First-principles data

GGA-PBEsol predicts that WS₂ (space group P2₁/c) has a mean density of states in a window of roughly ±0.4 eV centred on EF of 0.258 states/eV per atom.
GGA-PBEsol gives InZn₂As (space group P6₃/mmc) (external pressure of 2 GPa) an a-axis lattice constant of 4.751 Å, a cell parameter along the c axis of 7.951 Å, a ρ_calc of 6.848 g/cm3, an average nearest-neighbor distance of 2.658 Å and an average Zn-site bond length (11 nearest neighbors) of 2.973 Å.
GGA-PBEsol predicts that Pb10S9Se (space group C2/m) (+4.5% uniaxial strain along [001]) has a total energy per atom referenced to zero strain of 9.963 meV atom⁻¹ and a stress along the uniaxial loading direction (positive for tension) of 2.796 GPa.
GGA-PBE predicts that Er2CoGa8 (space group P4/mmm) has a volume per atom of 17.9 Å3/atom.
rigid-ion Morse (force field) gives TiZrO₄ (space group Pmn2₁) (under biaxial strain of -1% in the (001) plane) a total energy per atom referenced to zero strain of 2.551 meV atom⁻¹ and an average in-plane stress (tensile positive) of -3.519 GPa.
LDA predicts that CeLaCo2Si2 (space group P4mm) (+1% biaxial strain in the (001) plane) has a largest on-site spin moment of 0.439 μB.
GGA-PBEsol gives Cd₃Mg₂Te₅ (space group R3m) (-2% strain applied along the [0001] axis) a theoretical bandgap of 1.09 eV. Experiment gives Cd0.6Mg0.4Te (alloy, F-43m) a band gap of 2.35 eV (film, 5 K).
GGA-PBEsol predicts that wurtzite BeTe (space group P63mc) has a lowest ω_opt(Γ) (< 0 if imaginary) of 65.34 1/cm.
PBE+D3(BJ) gives PtZrS₄ (space group P2/m) (under +6.75% shear between [010] and [001]) an average nearest-neighbor distance of 2.445 Å, a minimum first-shell coordination distance d_min of Zr of 2.536 Å and a longest Zr bond length in the first coordination shell of 2.575 Å.
r2SCAN+rVV10 predicts that FeS (space group P4/nmm) has a mean density of states in a window of roughly ±0.2 eV centred on EF of 0.478 states/eV per atom and an average Fermi velocity of 3.390 10⁵ m/s.
GGA-PBEsol gives alpha-GeTe (under biaxial strain of -0.75% in the (0001) plane) a (0001) out-of-plane strain of 0.704 %.
GGA-PBE predicts that Al₈In₂P₅Sb₅ (space group Cm) (+1.5% strain applied along the [010] axis) has a theoretical direct band gap of 0.608 eV.
GGA-PBEsol gives a sheet of SnO an a-axis lattice constant of 3.348 Å, an average nearest-neighbor distance of 2.131 Å, a height difference Δz between the highest and lowest atoms of 2.676 Å, a minimum first-shell coordination distance d_min of Sn of 2.131 Å and a longest Sn bond length in the first coordination shell of 2.164 Å.
r²SCAN predicts that PdIrGeSi (space group Pm) (under biaxial strain of +2.4% in the (100) plane) has a theoretical bandgap of 0.00 eV.
GGA-PBE gives HfVO4 (space group P-421m) a volume per atom of 11.3 Å3/atom.
GGA-PBE gives ZrHfN₂ (space group P4/mmm) (under biaxial strain of +2% in the (001) plane) a mean density of states in a window of roughly ±0.2 eV centred on EF of 0.323 states/eV per atom, an average Fermi velocity of 9.907 10⁵ m/s, a total energy per atom referenced to zero strain of 17.58 meV atom⁻¹ and an average in-plane stress (tensile positive) of 11.12 GPa.